Calculated properties

ordered In0.5Al0.5Te (R3m), (11-20) surface plane, 4.1 Å film by r²SCAN → CBM depth below vacuum 4.54 eV
BaAlGeF (P4/nmm), neutral Cu interstitial, 32-atom cell, from the pure elements by PBEsol → formation energy E_f 1.50 eV
Mg3HfPd4 (P4/mmm), (110) surface, 6.9 Å film by PBEsol → workfunction 4.16 eV
TaNO (C2/m) by LDA → V/N 13.1 Å³ per atom; vs measured: volume = 13.51 Å³/atom (diffraction)
cobalt germanide Co5Ge3 (P63/mcm), (10-11) surface plane, 5.6 Å film by LDA (remark: doubtful: it includes the strain energy of another functional's geometry) → surface energy γ 2.60 J/m²
Nb-Mo-Pt-Al compound NbMo2Pt4Al4 (Cm), neutral platinum monovacancy (V_{Pt}) (next to 2 Al, 2 Mo, 2 Nb and 6 Pt), 33-atom cell by r²SCAN (remark: doubtful: the average over energy may be far from the value at the Fermi level itself, and can even change the other way) → density of electronic states g(E) within roughly 0.4 eV on either side of the Fermi level 0.600 states/eV per atom
Lu3NiPd2Pb3 (P-6) by r²SCAN → calculated band gap Eg 0.00 eV
W-Mn-Pd compound WMnPd14 (P4/mmm), neutral manganese antisite on the palladium site (Mn_{Pd}) (site 1 of 5), 32-atom cell by PBEsol → density of electronic states g(E) within roughly 0.4 eV on either side of the Fermi level 1.012 states/eV per atom, spin polarization near EF 5.20 %, total magnetic moment per cell 12.4 μB, highest spin magnetic moment among all atomic sites 3.931 μB